Computed values

Q: What does PBEsol give for WRu3O8 (space group Pmmm)?
A: The volume is 11 Å³/atom.

Q: What does PBEsol give for TiMo2C3 (space group No. 187) (biaxial ε∥ = +3%, (0001) plane)?
A: The density of states within about 0.4 eV of the Fermi level is 0.467 states/eV per atom.

Task: estimate the SevenNet-0 (machine-learned potential) result for C (space group Fd-3m) (-0.5% uniaxial strain along [110]).
Answer: energy relative to the unstrained cell 0.311 meV/atom and uniaxial stress, positive in tension -3.494 GPa

Q: What does PBEsol give for ordered Mg0.5Zn0.5O (space group No. 160) (biaxial ε∥ = +1.2%, (0001) plane)?
A: The volume is 12 Å³/atom.

Task: estimate the PET-OMat-S+D3(BJ) (machine-learned potential) result for WMoS2Se2 (space group P3m1) (remark: without LO-TO splitting).
Answer: highest zone-center phonon frequency 441 cm-1

As measured, BaTiS3 (P63/mmc) has a volume of 22.92 Å³/atom (diffraction).
Task: estimate the PBE result for BaNiO3-type barium titanium trisulfide.
Answer: volume 23 Å³/atom

Task: estimate the PBEsol result for Li2NbPO6 (space group No. 146).
Answer: mean electron effective mass 1.73 m_e

Q: What does PBE give for L12 PtFe3 (space group No. 221) (remark: doubtful)?
A: The mean Fermi velocity is 2.930 10⁵ m/s.